{"formula": "huntite-type GdFe3(BO3)4", "xc": "BEEF-vdW", "elastic stiffness constant C33 [GPa]": 181, "elastic stiffness constant C44 [GPa]": 39.8, "elastic stiffness constant C66 [GPa]": 58.7}
{"formula": "monoclinic B2S3", "sg": "P21/c, No. 14", "xc": "revPBE", "remark": "it relaxed far from the starting structure", "theoretical E_gap [eV]": 2.75, "observed": "B2S3 (phase not stated): band gap 3.7 eV"}
{"formula": "hedenbergite (CaFeSi2O6)", "xc": "MS2", "cell parameter a [Å]": 9.692, "lattice constant b [Å]": 8.789, "unit cell dimension c [Å]": 5.196, "angle between the a and c axes [degrees]": 106.25, "observed": "a = 9.845, b = 9.029, c = 5.245 Å (single crystal, 298 K, single-crystal X-ray diffraction, on the paper's own axes)"}
{"formula": "Ni3V2O8", "sg": "Cmce", "xc": "r2SCAN0", "isotropic shear modulus [GPa]": 76.7, "E_iso [GPa]": 197, "Poisson's ratio of a randomly oriented polycrystal": 0.283, "elastic stiffness constant C11 [GPa]": 241, "elastic stiffness constant C12 [GPa]": 99.1, "elastic stiffness constant C13 [GPa]": 96.6}